Calculations on ordered In<sub>0.5</sub>Ga<sub>0.5</sub>S (space group P-6m2, no. 187) with PBE+D3(BJ) yield a unit-cell parameter a of 3.730 Å and a lattice constant c of 15.86 Å.
With r2SCAN+D3(BJ), we obtain for MoS<sub>2</sub>Te<sub>2</sub>W (space group Cm, no. 8) a unit-cell parameter a of 13.20 Å, a lattice constant b of 3.349 Å, a lattice constant c of 5.802 Å, a ρ of 7.843 g/cm^3, an average nearest-neighbor distance of 2.513 Å and a β (conventional cell) of 98.43 °.
In the lab, AlNi (Pm-3m) shows a = 2.88 Å (CsCl type, 298 K) and a density of 5.9 g/cm³ (B2, approximate). Calculations on CsCl-type AlNi with DFT-PBE yield a unit-cell parameter a of 2.893 Å, a ρ of 5.876 g/cm^3, an average nearest-neighbor distance of 2.505 Å and a closest atom–atom distance of 2.505 Å.
Calculations on Pb substituting for Sb in Cu2Sb (space group P4/nmm) (12.5% Pb) with DFT-r2SCAN yield a unit-cell parameter a of 4.007 Å, a lattice constant c of 6.078 Å, a mean dopant-site bond length (CN = 9) of 2.828 Å and a volume change per atom of 0.679 %.
Calculations on ordered Sc<sub>0.6</sub>In<sub>0.4</sub>N (space group C2/m, no. 12) with DFT-PBEsol yield a unit-cell parameter a of 10.63 Å, a lattice constant b of 3.216 Å and a lattice constant c of 7.820 Å.
Calculations on CoLi<sub>2</sub>NiO<sub>4</sub> (space group Imma, no. 74) with DFT-PBEsol yield a unit-cell parameter a of 5.606 Å, a lattice constant b of 5.634 Å and a lattice constant c of 8.189 Å.
Calculations on GaAlN2 (space group Pmn21) with DFT-PBEsol yield a unit-cell parameter a of 3.148 Å, a lattice constant b of 5.451 Å and a lattice constant c of 5.096 Å.
Experiment gives CdCu2GeSe4 (I-42m) a = 5.748, c = 11.053 Å (α, stannite type). Calculations on tetragonal CdCu<sub>2</sub>GeSe<sub>4</sub> with DFT-r2SCAN yield a unit-cell parameter a of 5.777 Å and a lattice constant c of 11.09 Å.
With DFT-r2SCAN, we obtain for CdMg<sub>4</sub>O<sub>6</sub>Zn (space group Pm, no. 6) a unit-cell parameter a of 5.290 Å, a lattice constant b of 3.042 Å and a lattice constant c of 7.486 Å.
With DFT-r2SCAN, we obtain for ordered HgSe<sub>0.75</sub>Te<sub>0.25</sub> (space group P3m1, no. 156) a unit-cell parameter a of 4.441 Å and a lattice constant c of 14.54 Å.
Calculations on CsGa<sub>4</sub>H<sub>4</sub>Sr (space group P2/m, no. 10) with DFT-PBEsol yield a unit-cell parameter a of 5.426 Å, a lattice constant b of 4.381 Å and a lattice constant c of 7.573 Å.
With DFT-r2SCAN, we obtain for N<sub>O</sub> in AlO<sub>3</sub>Y (space group R-3c, no. 167) (8.33% N-doped) a unit-cell parameter a of 5.278 Å, a lattice constant c of 12.68 Å, a mean dopant-site bond length (CN = 2) of 1.935 Å and a volume change per atom of 1.078 %.
With DFT-PBEsol, we obtain for Se<sub>Sb</sub> in ordered AlAs<sub>0.5</sub>Sb<sub>0.5</sub> (space group P-4m2, no. 115) (1/8 substitution) a unit-cell parameter a of 4.159 Å, a lattice constant c of 5.921 Å, a mean dopant-site bond length (CN = 4) of 2.552 Å and a volume change per atom of -1.567 %.
With DFT-PBEsol, we obtain for Ni<sub>Si</sub> in LaRu<sub>2</sub>Si<sub>2</sub> (space group I4/mmm, no. 139) (1/10 substitution) a unit-cell parameter a of 4.200 Å, a lattice constant c of 9.719 Å, a mean dopant-site bond length (CN = 4) of 2.447 Å and a volume change per atom of -1.238 %.
With DFT-r2SCAN, we obtain for As substituting for Si (site 2 of 7) in Sn5Si7 (space group Cm) (7.14% As) a unit-cell parameter a of 18.09 Å, a lattice constant b of 4.203 Å, a lattice constant c of 8.397 Å, a mean dopant-site bond length (CN = 4) of 2.688 Å and a volume change per atom of 0.654 %.
Experiment gives CaCuP (P63/mmc) a = 4.055 Å (X-ray diffraction). With DFT-PBE, we obtain for CaCuP (space group P6<sub>3</sub>/mmc, no. 194) a unit-cell parameter a of 4.035 Å, a lattice constant c of 7.919 Å, a ρ of 4.002 g/cm^3, an average nearest-neighbor distance of 2.572 Å and a closest atom–atom distance of 2.330 Å.
With DFT-PBE, we obtain for AuK<sub>5</sub>Sb<sub>2</sub> (space group R-3m, no. 166) a unit-cell parameter a of 5.973 Å, a lattice constant c of 29.03 Å, a ρ of 3.532 g/cm^3, an average nearest-neighbor distance of 3.251 Å and a closest atom–atom distance of 2.677 Å.
In the lab, O2Te (P41212) shows a = 4.79 Å (α (paratellurite), single crystal). Calculations on paratellurite (O<sub>2</sub>Te) with DFT-PBEsol yield a unit-cell parameter a of 4.812 Å and a lattice constant c of 7.455 Å.
Calculations on In<sub>Zr</sub> in O<sub>2</sub>Zr (space group P4<sub>2</sub>/nmc, no. 137) (1/8 substitution) with DFT-PBE yield a unit-cell parameter a of 3.649 Å, a lattice constant c of 5.273 Å, a mean dopant-site bond length (CN = 4) of 2.128 Å and a volume change per atom of 1.423 %.
Experiment gives NiAs (P63/mmc) a = 3.619, c = 5.035 Å (NiAs type) and a density of 7.77 g/cm³ (niccolite, hexagonal). With DFT-PBE, we obtain for nickeline (NiAs) (space group P63/mmc) a unit-cell parameter a of 3.656 Å, a lattice constant c of 5.055 Å, a ρ of 7.586 g/cm^3, an average nearest-neighbor distance of 2.460 Å and a closest atom–atom distance of 2.460 Å.
Calculations on P<sub>Ge</sub> (site 5 of 5) in Ge<sub>5</sub>Si<sub>7</sub> (space group R3, no. 146) (1/10 substitution) with DFT-PBEsol yield a unit-cell parameter a of 6.748 Å, a lattice constant c of 19.15 Å, a mean dopant-site bond length (CN = 4) of 2.350 Å and a volume change per atom of -0.949 %.
Calculations on N<sub>O</sub> (6-fold site) in O<sub>6</sub>SnSr<sub>2</sub>Zr (space group I4/m, no. 87) (16.7% N-doped) with DFT-r2SCAN yield a unit-cell parameter a of 5.768 Å, a lattice constant c of 8.380 Å, a mean dopant-site bond length (CN = 2) of 2.118 Å and a volume change per atom of 2.161 %.
In the lab, FeTe2 (Pnnm) shows a = 5.29, b = 6.27, c = 3.86 Å (on the paper's own axes) and a density of 8.094 g/cm³ (300 K). Calculations on marcasite FeTe2 (space group Pnnm) with DFT-PBE yield a unit-cell parameter a of 5.259 Å, a lattice constant b of 6.257 Å, a lattice constant c of 3.894 Å, a ρ of 8.061 g/cm^3, an average nearest-neighbor distance of 2.558 Å and a closest atom–atom distance of 2.558 Å.
With DFT-PBEsol, we obtain for C<sub>3</sub>HfNbTa (space group Imm2, no. 44) a unit-cell parameter a of 3.178 Å, a lattice constant b of 4.498 Å, a lattice constant c of 9.536 Å, a ρ of 11.90 g/cm^3, an average nearest-neighbor distance of 2.235 Å and a closest atom–atom distance of 2.228 Å.
When BiTeI (P3m1) is measured, a = 4.31, c = 6.83 Å (CdI2 type (C6)) and the density is 6.91 g/cm³. With PBE+D3(BJ), we obtain for BiTeI (space group P3m1) a unit-cell parameter a of 4.338 Å, a lattice constant c of 6.819 Å, a ρ of 6.925 g/cm^3, an average nearest-neighbor distance of 3.117 Å and an avg. interlayer spacing of 6.819 Å.
Calculations on CdHg5Te6 (space group P1) with DFT-PBEsol yield a unit-cell parameter a of 4.530 Å, a lattice constant b of 7.796 Å and a lattice constant c of 11.07 Å.
With DFT-PBEsol, we obtain for a (101) film of Ni<sub>2</sub>S<sub>2</sub>Tl (≈7-Å-thick layer) a unit-cell parameter a of 3.715 Å, a lattice constant b of 13.11 Å, an average nearest-neighbor distance of 2.290 Å and a height difference Δz between the highest and lowest atoms of 6.202 Å.
With DFT-PBE, we obtain for Sb substituting for Ge (site 1 of 2) in SnGeC2 (space group P3m1) (12.5% Sb) a unit-cell parameter a of 3.462 Å, a lattice constant c of 11.26 Å, a mean dopant-site bond length (CN = 4) of 2.177 Å and a volume change per atom of 2.001 %.
Calculations on As<sub>Ge</sub> in ordered TiSi<sub>0.5</sub>Ge<sub>0.5</sub> (space group Pmmm, no. 47) (1/8 substitution) with DFT-PBEsol yield a unit-cell parameter a of 3.606 Å, a lattice constant b of 3.735 Å, a lattice constant c of 4.440 Å, a mean dopant-site bond length (CN = 12) of 2.811 Å and a volume change per atom of 0.560 %.
Calculations on Sb<sub>As</sub> (site 3 of 4) in AlAs<sub>4</sub>Ga<sub>4</sub>P (space group Cm, no. 8) (1/12 substitution) with DFT-PBE yield a unit-cell parameter a of 7.013 Å, a lattice constant b of 4.050 Å, a lattice constant c of 16.69 Å, a mean dopant-site bond length (CN = 4) of 2.615 Å and a volume change per atom of 1.663 %.
Calculations on ordered Hf<sub>0.5</sub>Ti<sub>0.5</sub>C (space group C2/m, no. 12) with DFT-PBEsol yield a unit-cell parameter a of 10.46 Å, a lattice constant b of 3.161 Å, a lattice constant c of 5.461 Å and a β (conventional cell) of 99.90 °.
Calculations on TaNbP2 (space group Imm2) with DFT-PBE yield a unit-cell parameter a of 3.334 Å, a lattice constant b of 3.348 Å, a lattice constant c of 11.43 Å, a ρ of 8.743 g/cm^3, an average nearest-neighbor distance of 2.537 Å and a closest atom–atom distance of 2.536 Å.